Calculated properties

compound; space group; case; method; remark; result; observed
tetragonal V4MnIr5; P4/mmm; -; SevenNet-l3i5 (machine-learned potential); -; ΔH_f -0.5 eV/atom; -
triclinic BiTaO4; P-1; Mg substituting for Bi (MgBi) (site 1 of 2), 1 in every 4 substituted; DD-RSH-CAM; doubtful: a hybrid seldom loses a moment, so this one has probably kept a false state from its start; "calculated maximum gap around the Fermi energy 3.548 eV; calculated highest occupied to lowest unoccupied eigenvalue gap 0.000 eV; total spin moment m_s of the cell 0.000 Bohr magnetons; maximum local spin moment 0.000 Bohr magnetons"; undoped BiTaO4 (P-1): band gap 2.77 eV (powder, UV-visible diffuse reflectance)
orthorhombic Hf2TaMoSi2; Pmc2_1; Zr substituting for Ta (ZrTa), 1 in every 4 substituted; HSE06 hybrid DFT; -; DOS within ~0.4 eV of E_F 0.261 states/eV per atom; -
monoclinic Ge3SSeTe; Cm; Sb substituting for Se (SbSe), 1 in every 4 substituted; DFT (PBEsol); -; "a-axis lattice constant 7.036 Å; cell parameter along the b axis 3.936 Å; cell length c 9.700 Å; mean distance between the dopant and its 6 nearest neighbours 2.829 Å; atomic volume change ΔΩ/Ω_0 -0.028 %"; -
Sn2PtSe6; C2/m; sheet, 2 layers; HISS+SOC; doubtful: this k-mesh is coarse for a metal; electron affinity (EA) 4.7 eV; -
orthorhombic Pd4AuSnAs2; Immm; -; HSE06 hybrid DFT; -; DOS within ~0.4 eV of E_F 0.321 states/eV per atom; -
scheelite-type CaWO4; -; Ru substituting for Ca (RuCa), 1 in every 8 substituted; DFT (PBEsol); -; substitution energy E_sub 9.2 eV; -
Ba2MnTe3; Pnma; Sb substituting for Te (site 3 of 3), 1 in 24; r2SCAN meta-GGA; not the ground state; "total spin moment m_s of the cell 39 Bohr magnetons; maximum local spin moment 4.478 Bohr magnetons"; -
triclinic BaCu2Sb2Se6; P-1; (0 1 0) surface, d_slab = 20.4 Å; HISS; -; electron affinity (EA) 4.6 eV; -
Sn3AsTe2; P-1; Se substituting for Te, 1 in 12; DFT (PBEsol); -; substitution energy E_sub -0.3 eV; -
trigonal MgZn2S3; P31m; Se substituting for S (SeS) (next to 4 Zn), 1 in every 18 substituted; DFT-LDA; -; "calculated maximum gap around the Fermi energy 2.131 eV; calculated highest occupied to lowest unoccupied eigenvalue gap 2.131 eV"; -
hexagonal RhAl3; P6_3/mmc; -; BLYP; doubtful: it includes the strain energy of another functional's geometry; ΔH_f -0.7 eV/atom; -
orthorhombic LaYPd2In4; Amm2; (0 1 0) surface, d_slab = 6.8 Å; DFT (PBEsol); -; surface energy σ 1.2 J/m^2; -
monoclinic ordered Sn0.5Ge0.5Te; Cm; Sb substituting for Sn (SbSn) (site 3 of 4), 1 in every 12 substituted; r2SCAN+rVV10+SOC; doubtful: it includes the strain energy of another functional's geometry; substitution energy E_sub 1.0 eV; -
monoclinic La8PtAu2; C2/m; (1 1 0) surface, d_slab = 5.0 Å; DFT (PBEsol); -; surface energy σ 0.8 J/m^2; -
monoclinic Sc4Ni4GaSi3; P2/m; -; PET-OMat-S (machine-learned potential); -; bulk modulus B_0 123 GPa; -
KCrS2; R3m; Pb substituting for Cr, 1 in 7; MGGAC; doubtful; calculated maximum gap around the Fermi energy 0.750 eV; -
trigonal Ta2Mo2CN; P-3m1; (10-10) surface, d_slab = 13.4 Å; HSE06 hybrid DFT; doubtful: it includes the strain energy of another functional's geometry; surface energy σ 3.2 J/m^2; -
trigonal Sr3Fe2GaO9; P-3m1; neutral Fe vacancy defect (VFe), periodic cell with 45 atoms; HISS; -; "total spin moment m_s of the cell 19 Bohr magnetons; maximum local spin moment 3.132 Bohr magnetons"; -
rhombohedral Ca3SiN3; R-3; -; r2SCAN meta-GGA; -; mean atomic volume 15 Å³ per atom; -
rhombohedral Y3InIr4O14; R-3m; -; AM05; doubtful: it includes the strain energy of another functional's geometry; enthalpy of mixing ΔH_mix from the Fd-3m end members Y2Ir2O7 and In2Ir2O7 -2.523 meV atom⁻¹; -
B3Si; Imma; Fe substituting for Si (site 1 of 2), 1 in 8; SOGGA11; -; "total spin moment m_s of the cell 2.008 Bohr magnetons; maximum local spin moment 2.153 Bohr magnetons"; -
Mg2C; Fm-3m; Ge substituting for Mg, 1 in 32; r2SCAN meta-GGA; doubtful: the moment doesn't fit the electron count, so bands are partly filled on this k-mesh; "total spin moment m_s of the cell 0.963 Bohr magnetons; maximum local spin moment 0.010 Bohr magnetons"; -
MgMnBi2S4Cl2; C2/m; (010) surface, 3.8 Å film; r2SCAN+rVV10; not the ground state; ionisation energy 5.9 eV; -